Compound, Symmetry, System, Theory, Remark, Result, observed
gamma-CuBr, F-43m, +2% biaxial strain in the (001) plane, GFN1-xTB (tight binding), without LO-TO splitting, highest-frequency Γ mode without LO–TO splitting 168 cm^-1, "unstrained CuBr (F-43m): highest zone-centre phonon 138 cm⁻¹ (single crystal, 80 K, Raman)"
Ge3Si, No. 187, "+2% [0001] uniaxial strain, lateral dimensions fixed", PBEsol, doubtful: the gap is so narrow that the bands may be crossed or inverted, calculated direct band gap 0.148 eV, -
Ba2Zn3As2O2, I4/mmm, -3% biaxial strain in the (100) plane, PBEsol, -, length of lattice vector c 18.93 angstrom; ρ 6.688 g/cm³; mean nearest-neighbour (NN) spacing 2.385 angstrom; minimum first-shell coordination distance d_min of O 2.013 angstrom; longest O bond length in the first coordination shell 2.126 angstrom; out-of-plane strain ε_⊥ for the (100) orientation 2.465 %, unstrained Ba2Zn3As2O2 (I4/mmm): c = 19.713 Å
Ge2SbGaTe5, P3m1, "+2% biaxial strain in the (0001) plane, other dimensions held", rev-vdW-DF2, doubtful, N(E) within ~0.2 eV of E_F 0.288 states/eV per atom, -
CdZnSSe, No. 25, (010)-plane biaxial strain: +2%, HSE06@PBE, -, calculated direct band gap 1.739 eV, "Cd0.5Zn0.5S0.5Se0.5 (wurtzite, P63mc): band gap 2.45 eV (film, 300 K, optical transmission)"
AgZn2GaS4, Pmn21, -, SCAN, doubtful: it includes the strain energy of another functional's geometry, formation energy per atom -0.77 eV per atom, -
Ga3SbN4, P-43m, on the lattice of Ga3AlN4, RPBE, -, N(E) within ~0.2 eV of E_F 0.357 states/eV per atom, -
HgSiNP, No. 156, "+1.5% [11-20] uniaxial strain, lateral dimensions fixed", PET-OMat-S (machine-learned potential), -, frequency of the lowest Γ-point optical mode (negative values denote imaginary frequencies) 69.41 cm^-1, -
Ta2Mo2SeTe7, No. 6, (001)-plane biaxial strain: +0.75%, rVV10, -, volume per atom 26.7 Å3/atom, -
rutile VO2, P42/mnm, +1% biaxial strain in the (001) plane, SCAN, doubtful, calculated bandgap 0.00 eV, "unstrained VO2 (monoclinic M): band gap 0.7 eV (approximate, insulating low-temperature phase)"
PbCl2, -, "sheet, +4.5% biaxial strain in its plane", HSE06, -, E_vac − E_CBM 3.93 eV, -
RuCo4Si10, No. 12, at 4 GPa, WC, -, N(E) within ~0.4 eV of E_F 0.306 states/eV per atom, -
Li2ClF, No. 123, "+3% [100] uniaxial strain, lateral dimensions fixed", PBE+D3(BJ), doubtful, frequency of the lowest Γ-point optical mode (negative values denote imaginary frequencies) -224.7 cm^-1, -
Ba3ZrHf2O9, No. 123, -, PBEsol, -, volume per atom 14.5 Å3/atom, -
HfPtS2Se2, No. 156, -, r2SCAN+D3(BJ), -, formation energy per atom -1.09 eV per atom, -
fcc Ni, -, -, LDA, -, θ_D from elastic constants 528.2 K, "Debye temperature 450 K (face-centered cubic, calorimetric, low-temperature specific heat)"
CuPt-ordered InGaSb2, R3m, -2.4% biaxial strain in the (0001) plane, PBE, -, frequency of the lowest Γ-point optical mode (negative values denote imaginary frequencies) 35.01 cm^-1, -
α-AuO2F6, -, "ε_[100] = -1%, uniaxial", r2SCAN+D3(BJ), -, elastic strain energy 0.356 meV/atom; uniaxial normal stress (compression negative) -0.318 GPa, -
Au9In2Sn, No. 164, -, r²SCAN, -, ρ 15.75 g/cm³; mean nearest-neighbour (NN) spacing 2.945 angstrom; lattice parameter a 5.974 angstrom; length of lattice vector c 7.238 angstrom; mean bond length between the Au site and its 12 nearest neighbours 2.976 angstrom, -
Hf2ZrS2Se4, No. 8, at 2 GPa, r2SCAN+D3(BJ), -, longest Zr bond length in the first coordination shell 2.693 angstrom; relative volume variation -5.188 %, -
Ge2PBr, -, "free-standing 2D crystal, uniaxial ε = -2.4% along the shortest lattice translation", SCAN, -, ionization energy 5.68 eV, -
Tl3AsSe2S, No. 8, at 2 GPa, GW (G0W0@PBEsol), -, calculated bandgap 0.46 eV, -
L12-ordered Fe3Pd, -, at 3 GPa, PW91, -, calculated bandgap 0.00 eV, -
NiCu7, Fm-3m, +2% biaxial strain in the (001) plane, GFN1-xTB (tight binding), -, elastic strain energy 1.761 meV/atom; mean in-plane normal stress in the tension-positive convention 0.907 GPa, -
LaLuO3, No. 156, "ε_[11-20] = -0.75%, uniaxial", PBEsol, without LO-TO splitting, highest-frequency Γ mode without LO–TO splitting 528 cm^-1, -
YHfRu2, No. 123, -, AM05, -, formation energy per atom -0.51 eV per atom, -
MnFe2CoNi8, No. 25, -, PBEsol, -, N(E) within ~0.4 eV of E_F 0.849 states/eV per atom; spin polarization ratio near the Fermi energy -37.12 %; maximum site-projected spin moment 3.154 μ_B, -
PbZn3Se2Te2, No. 8, (010)-plane biaxial strain: -1.2%, PBEsol, -, lattice parameter a 15.30 angstrom; b 4.214 angstrom; length of lattice vector c 7.146 angstrom; ρ 6.215 g/cm³; mean nearest-neighbour (NN) spacing 2.546 angstrom; minimum first-shell coordination distance d_min of Se 2.419 angstrom, -
fluorite RuO2, -, -, HSEsol, -, calculated bandgap 2.42 eV, "RuO2 (rutile, P42/mnm): band gap 0 eV (metallic, no gap)"
beta-PbF2, -, under +4.5% shear between [110] and [001], PBE, doubtful, total (electronic + ionic) dielectric constant 36.0, "unstrained PbF2 (cubic, Fm-3m): static permittivity 29.3 (temperature doubtful, printed as about 20 K)"
TiYSc2O6, No. 155, -, PBE, -, lattice parameter a 5.574 angstrom; length of lattice vector c 13.91 angstrom; ρ 4.293 g/cm³; mean nearest-neighbour (NN) spacing 2.017 angstrom, -
GeHfO4, No. 65, -, MACE-MPA-0+D3(BJ) (machine-learned potential), -, frequency of the lowest Γ-point optical mode (negative values denote imaginary frequencies) 121.2 cm^-1, -